PBE run on La5YO9 (space group P3m1), -0.75% biaxial strain in the (11-20) plane finished: strain energy Es = 0.836 meV/atom, mean biaxial stress (tension positive) = -1.057 GPa
EAM (force field) run on AuNi3 (space group R-3m, No. 166), +2.25% shear strain between [1-100] and [11-20] finished: strain energy Es = 0.896 meV/atom, τ = 1.004 GPa
HSE06@PBE run on ordered Ga0.5Al0.5N (space group P3m1, No. 156), -3% biaxial strain in the (0001) plane finished: computed Eg = 4.3 eV
MACE-MPA-0+D3(BJ) (machine-learned potential) run on Al4TeSeS2 (space group P3m1, No. 156) finished: lowest ω_opt(Γ) (< 0 if imaginary) = 28.04 cm⁻¹
PBE+D3(BJ) run on Pt3Ti2Se10 (space group P-3m1, No. 164), -1% biaxial strain in the (11-20) plane (remark: doubtful) finished: DOS near EF (about ±0.4 eV) = 0.307 states/eV per atom
PBEsol run on InGa2As2Bi (space group P3m1, No. 156) finished: mass per unit volume = 6.187 g/cm3, mean nearest-neighbour distance = 2.519 Å, unit-cell parameter a = 4.260 Å, c lattice constant = 10.47 Å, ⟨d⟩ from the As site to its 4 NNs = 2.558 Å
PBE run on SnZnCu2S4 (space group I-4, No. 82) finished: lowest ω_opt(Γ) (< 0 if imaginary) = 75.03 cm⁻¹
PET-OMat-S (machine-learned potential) run on NbTaCN (space group Pmm2, No. 25) finished: atomic volume = 11 Å³/atom
PBEsol run on AuCoMn2Sb2 (space group R3m, No. 160) (remark: doubtful: it includes the strain energy of another functional's geometry) finished: formation energy from the elements = 0.0 eV/atom
PBE run on Ni2CrMo (space group P4/mmm, No. 123), -1.2% biaxial strain in the (001) plane (remark: doubtful) finished: Fermi-surface average of vF = 2.855 10⁵ m/s, strain energy Es = 3.871 meV/atom, mean biaxial stress (tension positive) = -4.469 GPa
PET-OMat-S (machine-learned potential) run on Ru2O3 (space group R-3c, No. 167) finished: compression modulus = 218 GPa
PBE run on MoS2, sheet, +2% uniaxial strain along a shortest lattice vector, other dimensions held finished: lowest ω_opt(Γ) (< 0 if imaginary) = 272.0 cm⁻¹
PET-OMat-S (machine-learned potential) run on monoclinic HfO2, -1% biaxial strain in the (001) plane finished: atomic volume = 12 Å³/atom [lab value: unstrained HfO2 (P21/c): volume 11.53 Å³/atom (diffraction)]
r2SCAN run on antiperovskite SnCa3O (space group Pm-3m, No. 221), +1.5% biaxial strain in the (001) plane finished: computed Eg = 0.0 eV
PBE+D3(BJ) run on S (space group P3221), at 3 GPa finished: conduction-band effective mass = 0.94 m_e
PBE run on BiSBr, free-standing 2D crystal, +0.75% biaxial strain in its plane finished: lowest ω_opt(Γ) (< 0 if imaginary) = -40.47 cm⁻¹
PBE run on InTaC2 (space group P63mc) (remark: doubtful: it includes the strain energy of another functional's geometry) finished: formation energy from the elements = 0.5 eV/atom
PBEsol run on half-Heusler BiPdCe finished: formation energy from the elements = -0.8 eV/atom
SCAN run on Mg4SSeTe2 (space group P-42m), +1% biaxial strain in the (001) plane, other dimensions held finished: strain energy Es = 1.560 meV/atom, mean biaxial stress (tension positive) = 0.945 GPa
PBE+D3(BJ) run on ordered IrCl1.5Br1.5 (space group Pm, No. 6) finished: formation energy from the elements = -0.5 eV/atom
PBE run on Sn2GeS3 (space group P-3m1, No. 164) finished: Hill-averaged shear modulus GH = 36.39 GPa, isotropic Young's modulus in the Voigt–Reuss–Hill (VRH) scheme = 89.79 GPa, stiffness matrix element C11 = 101.1 GPa, stiffness matrix element C12 = 26.23 GPa, stiffness matrix element C13 = 40.30 GPa, stiffness matrix element C33 = 90.22 GPa
r²SCAN+D3(BJ) run on Mo3NbSe8 (space group Pmm2, No. 25), +1.5% uniaxial strain along [001] finished: unit-cell parameter a = 3.333 Å, unit-cell edge length b = 12.82 Å, c lattice constant = 5.881 Å, mass per unit volume = 6.689 g/cm3, mean nearest-neighbour distance = 2.539 Å, minimum first-shell distance around Nb = 2.562 Å
SCAN run on PtNi3 (space group P-6m2, No. 187) finished: DOS near EF (about ±0.2 eV) = 0.762 states/eV per atom, Fermi-surface average of vF = 3.756 10⁵ m/s, spin polarization near the Fermi level = -56.06 %, maximum spin magnetic moment on a single atom = 1.054 Bohr magnetons
PBE run on PbSe, free-standing 2D crystal, on the lattice of SnSe (remark: doubtful: a control may not isolate what it is meant to, or may not be quite as described) finished: valence band maximum below the vacuum level = 4.4 eV